Calculated properties

At the HSE06 level, ordered Sc0.75Ga0.25N [Cmmm, #65] (in the Sc3InN4 lattice) shows a theoretical minimum vertical band gap of 1.694 eV.
At the vdW-DF-cx level, Ga2AlSbAs2 [Cm, #8] shows an average volume per atom of 25.5 Å³ per atom.
According to revPBE, L21 AuCuZn2 has an average volume per atom of 15.1 Å³ per atom. As measured, it has a volume of 14.26 Å³/atom (diffraction).
According to PBE, ordered PbS0.5Se0.5 [P2_1/m, #11] (uniaxial strain ∥ [001]: +2.4%) has an average volume per atom of 28.8 Å³ per atom.
According to PBEsol, Mn2ZnTe3 [P-3m1] has a density of states within about 0.2 eV of the Fermi energy of 0.495 states/eV per atom, a spin polarisation in the vicinity of the Fermi level of -0.77 % and a max. atomic spin moment ms of 3.660 μ_B.
According to rSCAN, SiC [P63/mmc] has a density of states within about 0.2 eV of the Fermi energy of 0.094 states/eV per atom.
According to r2SCAN+rVV10, BaSr2Zr3O9 (barium strontium zirconium oxide) [P4/mmm, #123] (remark: doubtful) has an orientationally averaged effective hole mass (harmonic average) of 1.303 mₑ.
At the PET-OMat-S (machine-learned potential) level, ordered NiGe0.5Si0.5 [Pmm2, #25] (remark: without LO-TO splitting) shows a highest-frequency Γ mode without LO–TO splitting of 346 cm⁻¹.
According to PBE, TaNbP2 [C2] (+0.5% biaxial strain in the (010) plane) has a lattice constant a of 4.751 Å, a lattice parameter b of 11.36 Å, a c-axis length of 7.508 Å, a ρ_calc of 8.699 g cm⁻³, a mean nearest-neighbor separation of 2.539 Å and a shortest Nb nearest-neighbour distance of 2.538 Å.
At the PBEsol level, intermetallic TiFePt2Ni4 [Pmmm, #47] shows a density of states within about 0.2 eV of the Fermi energy of 0.568 states/eV per atom, a spin polarisation in the vicinity of the Fermi level of -41.35 % and a max. atomic spin moment ms of 3.146 μ_B.
At the SCAN level, ordered In1.5Ga0.5O3 [R3, #146] (-0.8% biaxial strain parallel to (0001)) shows a theoretical energy gap of 2.05 eV.
At the PBEsol level, ordered MgSn0.5Si0.5N2 [I-4, #82] (+2% biaxial strain parallel to (001)) shows a theoretical minimum vertical band gap of 2.368 eV.